Computed values

benitoite (BaTiSi₃O₉), (101̄0) in-plane biaxial strain of +0.5% by PET-OMat-S (machine-learned potential) => volume per atom 13.9 Å³/atom [experimental value: unstrained BaTiSi3O9 (P-6c2): volume 13.31 Å³/atom (diffraction)]
ordered ZnS₀.₅Te₀.₅ [P3m1] by PET-OMat-S (machine-learned potential) => volume per atom 24.8 Å³/atom
PrN [Fm3̄m] by PBE => volume per atom 16.3 Å³/atom [experimental value: volume 18.63 Å³/atom (diffraction)]
AuAgBrI [P3m1] by PET-MAD-S 1.6+D3(BJ) (machine-learned potential) => volume per atom 29.0 Å³/atom
Ba₃Ti₂SnO₉ [Pmm2] by PBE => volume per atom 13.9 Å³/atom
Mg₄NAsCl₂ [I4̄m2] by AM05 => volume per atom 18.1 Å³/atom
Cs₃Cu₂FeF₉ [P4/mmm] by PBE+U => volume per atom 17.3 Å³/atom
GaFeO₃ [R3̄], -1.5% [11̄00] uniaxial strain by PET-OMat-S (machine-learned potential) => volume per atom 10.3 Å³/atom
InGa2Al3N6 [Pm] by LDA => volume per atom 11.3 Å³/atom
Os2Si3 [Pbcn] by PBEsol => volume per atom 14.0 Å³/atom [experimental value: volume 13.74 Å³/atom (diffraction)]
CsCrP₂Se₇ [C2], P = 2 GPa by PBE => volume per atom 27.7 Å³/atom
Mg₃SeTe₂ [P3m1] by PBEsol => volume per atom 30.8 Å³/atom